First-principles data

1. orthorhombic Cu2CsI3 in Cmcm: revTPSS formation energy -0.6 eV per atom
2. fluorite CdF2 in Fm-3m: vdW-DF3-opt2 bulk modulus 105 GPa; vs experiment: bulk modulus = 105.4 GPa (adiabatic)
3. orthorhombic MnGdO3 in Pnma: HSEsol spin moment of Gd 6.86 μB, spin moment of Mn 3.26 μB
4. KClO4 in Pnma: r2SCANh lattice constant a 8.761 Å, lattice constant b 5.638 Å, lattice constant c 7.227 Å; vs experiment: a = 8.82 Å (oP24, on the paper's own axes)
5. orthorhombic PdSe2: PBEsol, harmonic, on the crystal relaxed again in that (remark: relaxed again into space group Pa-3, with a volume 11% smaller than its ground state's; without LO-TO splitting) highest zone-center phonon 197 cm⁻¹; vs experiment: highest zone-centre phonon = 271.5 cm⁻¹ (orthorhombic puckered pentagonal layered, 300 K, Raman)
6. sodium beta-alumina (Al11NaO17): PBE0 elastic constant C33 276 GPa, elastic constant C44 41.6 GPa, elastic constant C66 105 GPa; vs experiment: C33 = 230 GPa (beta alumina, single crystal, optical interferometry), C44 = 45 GPa (beta alumina, single crystal, optical interferometry), C66 = 108 GPa (beta alumina, single crystal, optical interferometry)
7. pyrite-type MnS2: PET-OMATPES (a learned potential that was trained on r2SCAN), at its own relaxed structure and not DFT's formation energy -0.7 eV per atom; vs experiment: formation enthalpy = -53.5 kcal/mol, or -0.773 eV/atom (298 K)
8. YbP in Fm-3m: HSEsol volume 22 Å³ per atom; vs experiment: volume = 21.39 Å³/atom (diffraction)
9. cubic ZnTe in F-43m: SCAN longitudinal speed of sound 3.83 km/s, transverse speed of sound 2.11 km/s, Debye temperature 228 K; vs experiment: longitudinal speed of sound = 3.8 km/s (298 K), Debye temperature = 223 K
10. Cu3N in Pm-3m: r2SCAN+D4 theoretical least direct gap 0.78 eV; vs experiment: Cu3N (Pm-3m): smallest direct gap = 1.79 eV (direct Tauc gap, N-rich film sputtered in pure N2 at 3.5 Pa, surface oxidised, transmission)
11. chalcopyrite-type ZnGeP2: DFT-r2SCAN elastic constant C33 136 GPa, elastic constant C44 71.3 GPa, elastic constant C66 70.1 GPa
12. Ba3V4O13 in C2/c: r2SCAN+rVV10 lattice constant a 15.972 Å, lattice constant b 8.837 Å, lattice constant c 10.128 Å, cell angle β 113.03 degrees; vs experiment: a = 16.107, b = 8.949, c = 10.171 Å (powder XRD, on the paper's own axes)